First-principles data

- Mo₂NiSi₂ (C2/m), -1% uniaxial strain along [001]: DFT (r2SCAN) N(E) within ~0.2 eV of EF 0.456 states/eV per atom, energy relative to the unstrained structure 0.978 meV per atom, tension-positive uniaxial stress -2.118 GPa
- Fe₅Pb (P3̄m1), no spin: DFT-PBEsol N(E) within ~0.2 eV of EF 1.932 states/eV per atom, ΔE relative to the FM-initialized calculation 337.0 meV per Fe atom
- AlAs₇Ga₂In₄ (C2), -1.6% biaxial strain in the (001) plane: hybrid DFT (HSE06) maximum first-shell bond length around indium 2.623 angstrom, strain perpendicular to the (001) plane 1.457 %
- Pb₃PdSr (I4mm): HSE12 lowest optical phonon frequency at Γ (imaginary shown as negative) 36.83 1/cm
- LiS (P63/mmc): PBEsol+D3(BJ) V/N 15.1 Å3/atom
- AlCr₂O₆Sc (R3): HSEsol V/N 9.6 Å3/atom
- Pb₃Se₂SnTe₂ (R3m): PET-MAD-S 1.6 (machine-learned potential) lowest optical phonon frequency at Γ (imaginary shown as negative) 24.57 1/cm
- CCoLa₂Mg (P4/mmm): MACE-MPA-0 (machine-learned potential) B0 67 GPa
- C₄H₁₅B₁₁Br₆Pb (P1̄): DD-RSH-CAM calculated lowest direct bandgap 6.523 eV
- MgPd₅ (P6̄2m): hybrid DFT (HSE06) formation energy -0.41 eV atom⁻¹
- Br₆GaK (P1), -1% uniaxial strain along [001]: DFT (r2SCAN) (remark: doubtful: the k-points may have missed a band edge, or a crossing of bands) CBM effective mass 2.35 m_0
- SnMoS4, sheet, +1.6% biaxial strain in its plane: PBEsol+DMFT long-time d-shell moment in the paramagnet (maximum over sites) 0.111 μB, largest instantaneous d-shell magnetic moment 1.773 μB
- lead(II) titanate (P2₁/m): PET-MAD-S 1.6+D3(BJ) (machine-learned potential) modulus of rigidity (Hill average) 34.91 GPa, Young's modulus (Voigt–Reuss–Hill average) 84.74 GPa, Poisson's ratio (Voigt–Reuss–Hill average) 0.213, polycrystalline longitudinal sound velocity 3.767 km s⁻¹, vt (polycrystal) 2.273 km s⁻¹, ΘD (elastic) 304.1 K [expt.: PbTiO3 (P4mm): Young's modulus = 81 GPa (298 K); PbTiO3 (perovskite, P4mm): Poisson's ratio = 0.2 (ceramic, approximate); PbTiO3 (P4mm): Debye temperature = 337 K (polycrystal, calorimetric, specific heat)]
- Al₂O₆Te (P3̄1m): DFT-PBEsol lowest optical phonon frequency at Γ (imaginary shown as negative) 254.8 1/cm
- CoPt2Cu2 (P-3m1): DFT-PBEsol net magnetic moment μ 0.43 Bohr magnetons per atom
- AlNZr₃ (Cmcm), -0.8% biaxial strain in the (010) plane: DFT (r2SCAN) maximum first-shell bond length around nitrogen 2.292 angstrom, strain perpendicular to the (010) plane 0.674 %
- LiRhSnTi (F4̄3m): RPA@r2SCAN (remark: doubtful: it includes the strain energy of another functional's geometry) formation energy -0.72 eV atom⁻¹
- B11 TiAu (P4/nmm), +1.6% uniaxial strain along [001]: PBEsol+DMFT long-time d-shell moment in the paramagnet (maximum over sites) 0.099 μB, largest instantaneous d-shell magnetic moment 1.657 μB, quasiparticle mass enhancement 1.146
- C₈H₄Cr₂S₈P₂ (Cmce): rVV10 B0 7 GPa
- Ti2AlC MAX phase (P63/mmc), +3% biaxial strain in the (10-10) plane: r2SCAN+rVV10 N(E) within ~0.2 eV of EF 0.334 states/eV per atom
- IrPSb (P2₁/c), +0.8% biaxial strain in the (001) plane: TASK calculated energy gap 1.23 eV
- Co₄FeZr (F4̄3m), -2.4% biaxial strain in the (001) plane: EAM (force field) energy relative to the unstrained structure 11.22 meV per atom, mean in-plane normal stress in the tension-positive convention -6.195 GPa
- Mo4Ir3Ni3 (P3m1): DFT-PBEsol net magnetic moment μ 0.06 Bohr magnetons per atom
- C₂Cr₃Hf₄N₅ (R3m): PBEsol+DMFT calculated energy gap 0.00 eV
- Rh₃Tl₄ (R3̄m): SCAN (remark: doubtful: it includes the strain energy of another functional's geometry) formation energy 0.08 eV atom⁻¹
- La₃RuSn (Pm3̄m): DFT (r2SCAN) formation energy -0.58 eV atom⁻¹
- Al₈Ta₂W (C2/m): optB88-vdW N(E) within ~0.4 eV of EF 0.400 states/eV per atom
- Al₃CoPt₂ (P4/mmm): DFT-PBEsol N(E) within ~0.2 eV of EF 0.538 states/eV per atom
- ordered Rb₀.₅Na₀.₅PbP (P3m1): DFT-PBEsol (remark: doubtful) static dielectric constant ε0 15.3
- YSiNO2 (Imma): DFT (r2SCAN) formation energy -2.60 eV atom⁻¹
- AuTi₃ (P4/mmm): DFT (r2SCAN) formation energy -0.26 eV atom⁻¹
- BaBrI₂K (Pmmm), at 1.5 GPa, started as P21/m: DFT (r2SCAN) relative enthalpy ΔH vs. the Pmmm polymorph -162.3 meV per atom